DFT results

GeI3 in No. 148 by revPBE0 -> calculated bandgap energy 3.6 eV
stannite Cu2ZnGeSe4 in No. 121, (110) biaxial strain, ε = +1.5% by PET-OMat-S (machine-learned potential) -> volume 23 Å3/atom [measured: unstrained Cu2ZnGeSe4 (I-42m): volume 21.73 Å³/atom (diffraction)]
Cd4PbS3Te2 in No. 8 by DFT-r2SCAN -> volume 31 Å3/atom
Ga2Al2NP3 in No. 8 by GFN1-xTB (tight binding) -> volume 19 Å3/atom
FeNbF6 in No. 225, under 6 GPa pressure by rVV10 -> volume 16 Å3/atom [measured: FeNbF6 (R-3) at ambient pressure: volume 14.85 Å³/atom (diffraction)]
δ-WN, uniaxial strain ε = +4.5% along [0001] by TPSS -> D(E) averaged from about 0.2 eV below to about 0.2 eV above EF 0.546 states/eV per atom, average Fermi velocity 6.940 10⁵ m/s
BeCu2SiSe4 in No. 42 by DFT-r2SCAN -> volume 20 Å3/atom
Cu2InSn in No. 59, P21/m before relaxation by DFT-r2SCAN -> crystal density 8.106 g/cm3, mean nearest-neighbour distance 2.592 angstrom, a-axis lattice constant 4.116 angstrom, b-axis lattice constant 5.031 angstrom, lattice parameter c 7.134 angstrom, minimum nearest-neighbour distance for Sn 2.665 angstrom